Calculated properties

h-GaTe, silicon substituting for tellurium, Si doping level: 25% | HSE06+D3(BJ) | calculated widest gap near the Fermi level: 0.339 eV | calculated gap between filled and empty levels: 0.339 eV; vs experimental value: GaTe (P63/mmc): smallest direct gap 1.45 eV (film, optical transmission)
trigonal AlGa₂InP₄ (P3m1), thallium substituting for indium, 1 out of 4 | r2SCAN+SOC | calculated widest gap near the Fermi level: 1.245 eV | calculated gap between filled and empty levels: 1.245 eV
LiNbO3-type GeO₃Zn (R3c), gallium substituting for germanium, 1 out of 8 | HSE06 hybrid DFT (remark: doubtful: the run may have ended in a false, metastable or unconverged electronic or spin state) | calculated widest gap near the Fermi level: 3.688 eV
rhombohedral Mg₃Ni₅O₈ (R3̄m), copper substituting for nickel (site 1 of 3), 1 out of 10 | HSE06 hybrid DFT (remark: not the ground state; doubtful) | calculated widest gap near the Fermi level: 2.192 eV | calculated gap between filled and empty levels: 0.000 eV | net spin moment of the cell: 17 μB | largest spin moment on one atom: 1.732 μB
tetragonal AlGa₂P₃ (P4̄m2), neutral aluminum-on-gallium antisite defect (site 2 of 3), supercell size: 48 atoms | SCAN+rVV10 | calculated widest gap near the Fermi level: 1.806 eV | calculated gap between filled and empty levels: 1.806 eV
orthorhombic S₂SeTeZn₄ (Pmm2) | HSE06 hybrid DFT | calculated widest gap near the Fermi level: 1.974 eV | calculated gap between filled and empty levels: 1.974 eV
rhombohedral AgFr₅Sb₂ (R3̄m) | HSE06 hybrid DFT | calculated widest gap near the Fermi level: 0.740 eV | calculated gap between filled and empty levels: 0.740 eV
rhombohedral Ca₂HgI₄ (R3̄m) | DSH | calculated widest gap near the Fermi level: 4.838 eV | calculated gap between filled and empty levels: 4.838 eV